Simulation summary

1. VSi$_2$ (I4/mmm, no. 139): PBEsol density of states within about 0.2 eV of the Fermi level 0.399 states/eV per atom, mean Fermi velocity 5.064 10⁵ m/s, shear modulus (Hill average) 136.2 GPa, Young's modulus (Hill average) 327.9 GPa, energy relative to the P6422 structure 68.90 meV/atom, Poisson's ratio (Hill average) 0.204; vs experimental value: VSi2 (P6222): shear modulus 147.9 GPa (single crystal, Hill average of measured single-crystal elastic constants), Young's modulus 331 GPa, Poisson's ratio 0.158 (single crystal, Hill average of measured single-crystal elastic constants)